DFT results

* In3MgBa (space group I-4m2, tetragonal): PET-OMat-S (machine-learned potential) bulk modulus 35 GPa
* Cu4Ag5 (space group I4/mmm, tetragonal): MACE-MPA-0 (machine-learned potential) bulk modulus 94 GPa
* Sn2Al2GaRhSc3 (space group Amm2, orthorhombic): r2SCAN bulk modulus 92 GPa
* Ag5Se2S (space group Imm2, orthorhombic): PBEsol bulk modulus 48 GPa
* SnPb5S4Se2 (space group P-3m1, trigonal): PET-OMat-S (machine-learned potential) bulk modulus 49 GPa
* GaBi3O6 (space group P21/c, monoclinic): SevenNet-l3i5 (machine-learned potential) bulk modulus 121 GPa
* Cu4AuPd5 (space group Amm2, orthorhombic): SevenNet-0 (machine-learned potential) bulk modulus 157 GPa
* Cu2RhMg3 (space group P-3m1, trigonal): PET-OMAD-S (machine-learned potential) bulk modulus 86 GPa
* CaV2O6 (calcium metavanadate) (space group C2/c, monoclinic): PET-OMAD-S+D3(BJ) (machine-learned potential) bulk modulus 34 GPa; vs experiment: CaV2O6 (C2/m): bulk modulus = 49.1 GPa (powder, high-pressure synchrotron X-ray diffraction)
* GaCa5 (space group P4/mmm, tetragonal): MACE-MPA-0 (machine-learned potential) bulk modulus 20 GPa
* Si3GeS8 (space group P1, triclinic): r2SCAN+D3(BJ) bulk modulus 18 GPa
* SnAg4Au (space group Amm2, orthorhombic): MACE-MPA-0 (machine-learned potential) bulk modulus 69 GPa
* Ag3MnS4 (space group I-42m, tetragonal): SevenNet-0 (machine-learned potential) bulk modulus 62 GPa
* Sn3Pd2Ca3 (space group C2/m, monoclinic): PET-OMAD-S (machine-learned potential) bulk modulus 51 GPa
* Mo2W2Ta (space group R-3m, rhombohedral): EAM (force field) bulk modulus 264 GPa
* CdPt10SbSi2 (space group I4/mmm, tetragonal): PET-OMat-S (machine-learned potential) bulk modulus 188 GPa
* Mo5V3 (space group P4/mmm, tetragonal): HSE06 bulk modulus 262 GPa
* Co6TaSi6 (space group P6/mmm, hexagonal): PET-OMat-S (machine-learned potential) bulk modulus 211 GPa
* Ag2PdCoF6 (space group P-1): r2SCAN bulk modulus 62 GPa
* AuAg3Pd20 (space group I4/mmm, tetragonal): PET-OMat-S (machine-learned potential) bulk modulus 149 GPa
* BiInAu (space group C2/m, monoclinic): r2SCAN bulk modulus 53 GPa
* Ni3B (trinickel boride) (space group Cmcm, orthorhombic): PBEsol bulk modulus 246 GPa
* ZnAl2Ga2RuSc3 (space group Amm2, orthorhombic): PBEsol bulk modulus 103 GPa
* BiCu2Ag2Sr4As3 (space group Imm2, orthorhombic): PET-OMat-S (machine-learned potential) bulk modulus 47 GPa